At the r²SCANh level, omeiite (OsAs2) (space group Pnnm) shows a volume per atom of 17 Å3/atom. As measured, OsAs2 (Pnnm) has a volume of 16.66 Å³/atom (298 K, diffraction). According to vdW-DF3-opt2, B33 HfPt has a formation energy per atom of -1.1 eV atom⁻¹. As measured, it has a formation enthalpy of -226 kJ/mol (experimental value quoted from Gachon et al.). According to OFR2, orthorhombic ZnSiN2 (space group Pna2_1) has a formation energy per atom of -0.9 eV atom⁻¹. At the PBE level, Ba3Zr2S7 (space group P4_2/mnm) shows a volume per atom of 27 Å3/atom. In experiments on it, the volume is 26.32 Å³/atom (153 K, diffraction). At the PBE level, hexagonal Pd2Ge (space group P-62m) shows a net magnetic moment μ of 0.0 μB/atom. At the revPBE level, LiBH4 (space group Pnma) (remark: it relaxed far from the starting structure) shows a lattice parameter a of 8.609 Å, a unit-cell edge length b of 4.475 Å and a c of 6.081 Å. According to revPBE+D3, K3Cr2P3S12 (space group P21/c) (remark: it relaxed far from the starting structure) has a lattice parameter a of 9.482 Å, a unit-cell edge length b of 11.641 Å, a c of 18.928 Å and a β of 112.27 degrees. At the revPBE level, orthorhombic LaInO3 (space group Pnma) shows a lattice parameter a of 6.038 Å, a unit-cell edge length b of 8.420 Å and a c of 5.803 Å. Experiment gives it a = 5.94, b = 8.216, c = 5.723 Å (295 K, diffraction, on the paper's own axes). According to LAK, double perovskite Ba2ZnWO6 has a lattice parameter a of 8.201 Å. In experiments on it, a = 8.116 Å. According to PBE, Heusler Co2MnSi (space group Fm-3m) has a lattice parameter a of 5.628 Å. Experiment gives it a = 5.654 Å (L21, 298 K). At the vdW-DF-cx level, O'3-NaNiO2 (space group C2/m) shows a lattice parameter a of 5.389 Å, a unit-cell edge length b of 2.837 Å, a c of 5.552 Å and a β of 110.86 degrees. In experiments on NaNiO2 (C2/m), a = 5.319, b = 2.845, c = 5.583 Å (Rietveld refinement of powder X-ray and neutron diffraction, on the paper's own axes). According to LAK, MgIn2S4 (space group Imma) (remark: in the model cell's axes, which needn't be the real crystal's) has an elastic constant C11 of 130 GPa, an elastic constant C12 of 35.2 GPa, an elastic constant C13 of 63.0 GPa, an elastic constant C33 of 98.3 GPa, an elastic constant C44 of 43.9 GPa and an elastic constant C66 of 17.2 GPa. At the rVV10 level, alpha-Al2O3 shows an elastic constant C33 of 450 GPa, an elastic constant C44 of 127 GPa and an elastic constant C66 of 149 GPa. In experiments on it, the C33 is 503.3 GPa, the C44 is 147 GPa (corundum, single crystal, adiabatic) and the C66 is 170.5 GPa (corundum, single crystal). According to rVV10, CeSn3 (space group Pm-3m) has an elastic constant C33 of 79.3 GPa, an elastic constant C44 of 37.9 GPa and an elastic constant C66 of 37.9 GPa. At the SCAN level, pyrite-type OsSe2 shows a formation energy per atom of -0.2 eV atom⁻¹. As measured, it has a formation enthalpy of -120.1 kJ/mol (cubic, 298 K). At the optB88-vdW level, rock-salt VO (space group Fm-3m) shows a volume per atom of 9 Å3/atom. As measured, it has a volume of 8.74 Å³/atom (diffraction). According to HSE06, trirutile-type NiTa2O6 (using the r²SCAN-D3 relaxed structure) (remark: on the structure from r²SCAN+D3, of the electrons alone, at long wavelengths) has a refractive index n of 2.20 and an optical anisotropy Δn of 0.100. At the B3LYP level, WCl4 (space group C2/m) shows a formation energy per atom of -0.9 eV atom⁻¹. In experiments on it, the formation enthalpy is -443 kJ/mol (298 K). According to r²SCAN+D4, Cr2GeC MAX phase has a formation energy per atom of -0.1 eV atom⁻¹. At the PBEsol level, pyrite-type ZnS2 shows a lattice parameter a of 5.889 Å. In experiments on it, a = 5.954 Å. According to revTPSS, beta-Na2S2 (space group P6_3/mmc) has a volume per atom of 22 Å3/atom. In experiments on Na2S2 (R-3m), the volume is 26.23 Å³/atom (diffraction). According to LAK, CuMnO2 (space group C2/m) (remark: in its own antiferromagnetic order) has a net magnetic moment μ of 0.0 μB/atom. According to vdW-DF2, chalcopyrite ZnGeAs2 (space group I-42d) has a K0 of 46 GPa. At the rev-vdW-DF2 level, zinc-blende CdSe (space group F-43m) shows an isotropic shear modulus of 14.0 GPa, a Young's modulus (isotropic average) of 38.3 GPa, a Poisson's ratio (polycrystalline average) of 0.367, an elastic constant C11 of 58.4 GPa, an elastic constant C12 of 42.8 GPa and an elastic constant C13 of 42.8 GPa. When CdSe (F-43m) is measured, the Young's modulus is 53 GPa (film, on GaSb (211)B substrate, nanoindentation). When CdSe (P63mc) is measured, the shear modulus is 15 GPa (polycrystal, 298 K) and the Poisson's ratio is 0.37. According to B3LYP, α-NbO2 (space group I4_1/a) has a volume per atom of 12 Å3/atom. Measurements on NbO2 (I41/a) find a volume of 11.59 Å³/atom (diffraction). According to HSE06+D3, NaSb (space group P2_1/c) has a calculated VBM–CBM gap of 1.0 eV. In experiments on it, the band gap is 0.8 eV (monoclinic, approximate). At the r²SCAN+D4 level, LuNi2B2C (space group I4/mmm) shows a lattice parameter a of 3.428 Å and a c of 10.523 Å. When LuNi2B2C (I4/mmm) is measured, a = 3.464, c = 10.631 Å (diffraction). According to BLYP, KYbSiS4 (space group P21) has a site-resolved spin magnetic moment of Yb of 0.53 μB. At the PBE+D3 level, Co3O4 (space group Fd-3m) (remark: D3 may have made this false) shows an elastic constant C33 of 309 GPa, an elastic constant C44 of 90.9 GPa and an elastic constant C66 of 90.9 GPa. At the r²SCAN0 level, wurtzite ZnO (space group P63mc) (on the r2SCAN structure) shows a calculated minimum direct band gap of 3.53 eV. In the lab, ZnO (P63mc) shows a band gap of 3.37 eV (wurtzite, bulk). According to r²SCAN, Sn2P2Se6 (space group P21/c) has a calculated VBM–CBM gap of 1.5 eV. In the lab, it shows a band gap of 1.73 eV (single crystal). According to HSE06, yellow-phase CsSnI3 (space group Pnma) has a calculated minimum direct band gap of 2.78 eV.